## NaLi$_3$Ca$_3$B$_{21}$AsF (space group No. 123)
r2SCAN+rVV10 results
net spin moment: 0.00 Bohr magnetons per atom

## MnVO$_4$ (space group No. 74)
a test of r2SCAN+U's magnetic order (no splitting calculated) results
mean AM spin splitting at the HSE06 level: 0.000 eV

## Y$_2$TaS$_5$ (space group No. 2)
r2SCAN+rVV10 results
ΔH$_f$: -1.91 eV/atom

## Na2ZnBe2O4 (space group Cm)
HSE results
computed energy band gap: 3.11 eV

## NbPdS$_3$ (space group No. 12)
r2SCAN+rVV10 results
volume per atom: 19.2 A^3/atom

## Sc8Zr3S13 (space group P-1)
r2SCAN+rVV10 results
compression modulus: 97 GPa

## Ru2O5 (space group Pnma)
r²SCAN results
density ρ: 6.28 g/cc
energy relative to the most stable decomposition products: 8 meV/atom
atomisation energy per atom: 4.85 eV/atom
electronic DOS g(E$_F$): 0.07 per eV per atom

## TcSi (space group No. 198)
revTPSS results
computed energy band gap: 0.00 eV

## In$_2$AsN (space group No. 92)
r2SCAN+rVV10 results
ΔH$_f$: -0.10 eV/atom

## Ni$_{12}$Ga$_7$GeAs$_4$ (space group No. 187)
r²SCAN results
ΔH$_f$: -0.32 eV/atom

## Sr$_2$PbTiO$_6$ (space group No. 14)
r²SCAN results
compression modulus: 154 GPa

## Y$_4$Rh$_7$Ge$_6$ (space group No. 229)
revTPSS results
density ρ: 8.77 g/cc
electronic DOS g(E$_F$): 0.52 per eV per atom

## rhombohedral BiFeO3 (space group R3c)
HSE results
Heyd–Scuseria–Ernzerhof (HSE06) bulk modulus B: 96 GPa
elastic shear modulus μ at the HSE06 level: 35 GPa
elastic modulus E at the HSE06 level: 95 GPa
expt.: bulk modulus 100 GPa (powder, synchrotron XRD in a diamond anvil cell at room temperature)

## AlVO$_4$(100) slab (space group No. 82), a different cut
r²SCAN results
remark: may be polar
surface energy: 1.71 J/m²

## HfMnSiH (space group P4/nmm), (103) surface
r²SCAN results
electron work function: 3.82 eV

## MgAl2Se4 (space group Fd-3m)
r²SCAN results
compression modulus: 70 GPa

## TiVN$_2$ (space group No. 194)
r²SCAN results
volume per atom: 9.1 A^3/atom

## AuBO$_2$ (space group No. 4)
r²SCAN results
net spin moment: 0.00 Bohr magnetons per atom

## IrMo$_3$Te$_5$ (space group No. 2)
r2SCAN+rVV10 results
density ρ: 7.55 g/cc
energy relative to the most stable decomposition products: 30 meV/atom
atomisation energy per atom: 4.52 eV/atom
electronic DOS g(E$_F$): 0.26 per eV per atom

## ZnSi$_3$P$_2$ (space group No. 82)
LAK results
density ρ: 2.95 g/cc
energy relative to the most stable decomposition products: 13 meV/atom

## SrV$_3$Si$_2$ (space group No. 63)
r²SCAN results
density ρ: 4.40 g/cc
energy relative to the most stable decomposition products: 341 meV/atom
atomisation energy per atom: 4.40 eV/atom
electronic DOS g(E$_F$): 0.54 per eV per atom

## MgB$_3$N$_3$Se (space group No. 2)
r²SCAN results
density ρ: 2.60 g/cc
energy relative to the most stable decomposition products: 28 meV/atom
atomisation energy per atom: 6.02 eV/atom

## Th$_2$Tc$_3$Co (space group No. 12), double counting: fixed, kelvin: 600
PBEsol+DMFT at 600 K with a fixed double counting results
magnetic-ion share of the DMFT DOS at the gap edge where that share is smaller (0 if gapless or if a wide band sets the gap): 0.00 %

## FrAcPo2 (space group Fm-3m)
r2SCAN+rVV10 results
ΔH$_f$: -1.21 eV/atom